Calculated properties

According to G0W0 with spin-orbit coupling, InGaAsP (R3m) has a theoretical band gap E<sub>g</sub> of 0.68 eV.
According to HSEsol, Cu<sub>3</sub>TaTe<sub>2</sub>Se<sub>2</sub> (Cmm2) has a total magnetic moment per atom of 0.00 μ_B/atom.
According to r2SCAN+rVV10, a (20-21)-oriented surface of SrRh<sub>3</sub>Zn<sub>2</sub> (P6/mmm) has a vacuum work function of 3.83 eV.
According to r²SCAN, a dilute Pd solute in FeCo7 (Fm-3m) has a solution energy of Pd of 0.29 eV, a palladium solution energy E<sub>sol</sub> at saturation of 0.37 eV and a V(cell with one Pd solute) − V(pristine cell) of 4.2 Å^3.
At the r2SCAN+rVV10 level, Sc<sub>3</sub>NiSi<sub>3</sub> (C2/m) (face: (0 0 1)) shows a (001) surface energy (lowest-energy termination) of 1.60 J/m2 and a work function of the most stable (001) termination of 3.70 eV.
According to r2SCAN+U, the (100) surface of ZnCoFe4O8 (F-43m) has a H adsorption energy at an anion site of -1.11 eV.
At the the study of adsorption in HSE06+D4 (starting from r2SCAN's structures) level, a (110)-oriented surface of iron disilicide (FeSi<sub>2</sub>) (Cmce) shows an energy change on hydrogen adsorption using the HSE06 hybrid functional with Grimme's D4 dispersion of -0.84 eV.
At the r²SCAN level, SrZrO3 (Pnma) shows a bulk modulus B<sub>0</sub> of 160 GPa. Experimentally, it has a bulk modulus of 157 GPa (powder, quoted from McKnight et al. and Knight and Bull).
According to HSE06, Sr<sub>9</sub>Sn<sub>3</sub>O<sub>2</sub> (P-3m1) has a theoretical band gap E<sub>g</sub> of 0.34 eV.
At the r2SCAN+rVV10 level, Ba<sub>2</sub>ZnSb<sub>2</sub> (Ibam) shows a total magnetic moment per atom of 0.00 μ_B/atom.
At the r²SCAN level, Zr<sub>30</sub>Nb<sub>6</sub>C<sub>30</sub>N (P2/m) (no spin) shows a mass per unit volume of 6.69 g/cc, a cohesive energy of 7.52 eV per atom and a DOS at the Fermi level of 0.267 per eV per atom.
According to r2SCAN+rVV10, a (111)-oriented surface of CaLa<sub>2</sub>PtO<sub>6</sub> (P2<sub>1</sub>/c) has a specific surface energy of 1.50 J/m2.
According to HSE06, Mg<sub>2</sub>CdZn<sub>2</sub>Se<sub>5</sub> (Imm2) has a theoretical band gap E<sub>g</sub> of 2.42 eV.
At the r2SCAN+rVV10 level, a (001)-oriented surface of scandium monogermanide (ScGe) (Cmcm) shows a vacuum work function of 3.76 eV.
According to r²SCAN, SbO(PO<sub>4</sub>) (C2/c) has a bulk modulus B<sub>0</sub> of 101 GPa.
At the r²SCAN level, hydrogen at an interstitial site (H<sub>i</sub>) in Rh<sub>7</sub>B<sub>3</sub> (P6<sub>3</sub>mc) shows an E<sub>bind</sub> (single H interstitial) of -0.03 eV, a ΔV<sub>rel</sub>(H_i) of 2.6 Å^3 and a change in the cell's net magnetic moment due to a single hydrogen interstitial of 0.00 μB.
At the r2SCAN+rVV10 level, a (101)-oriented surface of Cu<sub>2</sub>HgSiTe<sub>2</sub>S<sub>2</sub> (C2) shows an E<sub>vac</sub> − E<sub>VBM</sub> (semilocal DFT) of 5.11 eV and an E<sub>vac</sub> − E<sub>CBM</sub> (semilocal DFT) of 4.70 eV.
According to the study of a defect (r2SCAN, against HSE06's band edges), substitutional indium on the tin site (In<sub>Sn</sub>) in Be<sub>2</sub>SnGeP<sub>4</sub> (I-4) has a defect formation energy E<sub>f</sub> (E<sub>F</sub> at midgap, most favorable chemical potentials) of 0.26 eV and a ΔH<sub>f</sub> of the defect at E<sub>F</sub> = E<sub>VBM</sub> + E<sub>g</sub>/2 on its energetically preferred site, in its most favorable growth limit of 0.26 eV.
According to r²SCAN, 6H-TlZnF<sub>3</sub> has a total magnetic moment per atom of 0.00 μ_B/atom.
At the PBEsol against the same mixture relaxed again level, La5Sb3 (P63/mcm) (compare: mixture) shows a PBEsol energy relative to the mixture of competing phases of 1 meV per atom.
According to r²SCAN, a (010)-oriented surface of SrCaLaBiO<sub>6</sub> (Pc) has an ionization potential of 5.78 eV.
According to r²SCAN, WCdMg2O6 (R3, no. 146) has a mass per unit volume of 6.45 g/cc, an energy relative to competing phases of 27 meV per atom and a cohesive energy of 5.36 eV per atom.
According to r²SCAN, PdCrO<sub>2</sub> delafossite has a G-modulus of 72 GPa and an elastic modulus of 192 GPa.
According to r²SCAN, NaGeN (P6<sub>3</sub>mc) has an atomic volume of 14.1 Å^3/atom.